Task: estimate the r2SCAN meta-GGA result for hexagonal PbAuLa in P6_3mc.
Answer: D_calc 11.00 g/cm3, energy relative to the most stable decomposition products 39 meV per atom, cohesive energy 4.23 eV per atom and N(EF) 0.06 per eV per atom

Q: What does r2SCAN meta-GGA give for Pd3H4 in P-43m?
A: The D_calc is 7.98 g/cm3, the energy relative to the most stable decomposition products is 105 meV per atom and the N(EF) is 0.06 per eV per atom.

Task: estimate the derived from a Pourbaix diagram (r2SCAN+U, with tabulated energies of ions and oxides) result for cubic TiFe2Ni3O8 in P4_332.
Answer: maximum aqueous decomposition free energy per nickel atom between 0.6 and 1.5 V at pH 14 0.32 eV

Task: estimate the HSE06 hybrid DFT result for monoclinic Au2P5 in C2/m.
Answer: calculated lowest direct bandgap 1.03 eV